Simulation summary

We ran PBEsol on MgNb2C in #160 (remark: without LO-TO splitting) and found that its highest Γ-point phonon frequency is 655 cm-1. When platinum (Pt) in #166 is calculated with PET-OMat-S (machine-learned potential), the bulk modulus is 246 GPa. Experimentally, Pt (Fm-3m) has a bulk modulus of 278.3 GPa (298 K, isothermal). We ran PBEsol on Hf2NiAl3 in #166 and found that its single-crystal elastic constant C33 is 270.2 GPa, its single-crystal elastic constant C44 is 88.08 GPa, its ν_H is 0.229, its longitudinal acoustic velocity (polycrystalline average) is 5.507 km/s, its aggregate shear-wave velocity V_S is 3.264 km/s and its Debye characteristic temperature from elastic data is 428.1 K. We ran PBEsol on Rb4HClBr2 in P2/m (remark: doubtful) and found that its electron band mass is 0.85 m₀. We ran SevenNet-0 (machine-learned potential) on CrV2WN4 in #156 (P3m1-type order, 9% pairs of dissimilar atoms) and found that its mean atomic volume is 9 Å³ per atom. We ran r2SCAN on Ba2UNiO6 in Fm-3m and found that its bulk modulus is 126 GPa. When chalcopyrite copper aluminum disulfide in #122 ([100], [001] shear strain component = +6.75%) is calculated with PET-MAD-S 1.6+D3(BJ) (machine-learned potential), the elastic strain energy is 11.60 meV/atom and the shear component of the stress tensor is 3.152 GPa. When C14H14Cl2N2OZn in #2 is calculated with r2SCAN+D3(BJ), the mean atomic volume is 11 Å³ per atom. Measurements on it find a volume of 11.29 Å³/atom (293 K, diffraction). We ran N12 on Cs2K2ZnBi2 in #166 and found that its single-crystal elastic constant C33 is 27.52 GPa, its single-crystal elastic constant C44 is 3.20 GPa, its ν_H is 0.268, its longitudinal acoustic velocity (polycrystalline average) is 2.011 km/s, its aggregate shear-wave velocity V_S is 1.133 km/s and its Debye characteristic temperature from elastic data is 101.5 K. When InB6As7 in #146 is calculated with GFN1-xTB (tight binding), the wavenumber of the lowest-lying optical phonon at the Brillouin zone centre (negative if imaginary) is 93.05 cm-1. We ran r2SCAN+D3(BJ) on Pd3Sb2S8 in P-3m1 and found that its mass density is 4.186 g/cc, its mean NN distance is 2.320 Å, its lattice parameter a is 6.913 Å, its lattice parameter c is 7.853 Å and its ⟨d_NN⟩ (Sb site, 4-fold coordination) is 2.380 Å. We ran HSE06 on MgPd5Al4 in #123 (biaxial ε_∥ = -1%, (100) plane) and found that its calculated E_g is 0.0 eV.